Computed values

According to revM06, rhombohedral ordered Sn0.125Si0.875 (space group No. 160) (-3% (0001) biaxial strain) has a theoretical Eg of 1.07 eV. At the HSE06 level, MgBe2SeS2 (space group Cc) shows a lattice constant a of 6.319 Å, a lattice parameter b of 11.21 Å, a c of 6.340 Å, a density of 2.890 g cm⁻³, an average nearest-neighbor distance of 2.174 Å and a β (conventional cell) of 108.4 °. According to HSE06, cubic Cu4ErIn (space group No. 216) (cell parameters taken from ErAuCu4) has a total magnetic moment per atom of 0.51 μB per atom. According to r²SCAN+rVV10, rhombohedral CoRuSi3V (space group No. 160) (-2% (0001) biaxial strain) has an atomic volume of 13.6 Å3/atom. At the PBEsol+U level, orthorhombic Ba2OS3Ti (space group No. 71) (cell parameters taken from Ba2HfOS3) shows a lowest optical-branch frequency at the BZ center (negative for an imaginary mode) of -441.2 cm^-1. At the r2SCAN level, orthorhombic Cu3Ga2Y (space group No. 65) (cell parameters taken from YCu3Al2) shows a DOS within ~0.2 eV of EF of 0.337 states/eV per atom, a direction-averaged ωp of 5.861 eV and a direction-averaged resistivity scaling figure of merit (ρ0λ) of 11.57 10⁻¹⁶ Ω m². According to HSE06, rhombohedral AsF6K (space group No. 148) has a theoretical Eg of 8.15 eV. According to HSE06, tetragonal AuCuSn (space group No. 107) has a DOS within ~0.2 eV of EF of 0.241 states/eV per atom, a GH of 19.72 GPa, a Young's modulus (Voigt–Reuss–Hill average) of 55.30 GPa, an elastic stiffness c11 of 91.94 GPa, an elastic stiffness c12 of 86.48 GPa and an elastic stiffness c13 of 75.93 GPa. At the rev-vdW-DF2 level, rhombohedral TeZn (space group No. 166) shows a theoretical Eg of 0.69 eV. As measured, TeZn (F-43m) has a band gap of 2.39 eV (2 K). At the r2SCAN level, hexagonal CuIn3IrTi3 (space group No. 174) shows a formation energy per atom of -0.40 eV per atom. At the PBEsol+DMFT level, orthorhombic CuO3Sr2 (space group No. 71) (+2% (010) biaxial strain) shows a largest long-lived d-shell local moment in the paramagnetic state of 0.172 μB, a maximum instantaneous local moment of a d shell of 0.769 μB and a quasiparticle mass enhancement of 1.749. According to HSE06, trigonal BiLaO6Ti (space group No. 149) (cell parameters taken from LaZrBiO6) has a theoretical Eg (direct) of 3.183 eV. According to evGW@r²SCAN, monoclinic ordered Ga0.5Al1.5NP (space group No. 6) (+4.5% uniaxial strain parallel to [001]) has a theoretical Eg of 1.83 eV. At the HSE06 level, cubic GeRu2Zr (space group No. 225) shows a theoretical Eg of 0.65 eV. At the PBEsol level, trigonal AsGa3NP (space group No. 156) (pressurized to 15 GPa) shows an atomic volume of 15.8 Å3/atom. At the DD-r²SCANH level, hexagonal FrLuS2 (space group No. 194) shows a theoretical Eg of 3.65 eV.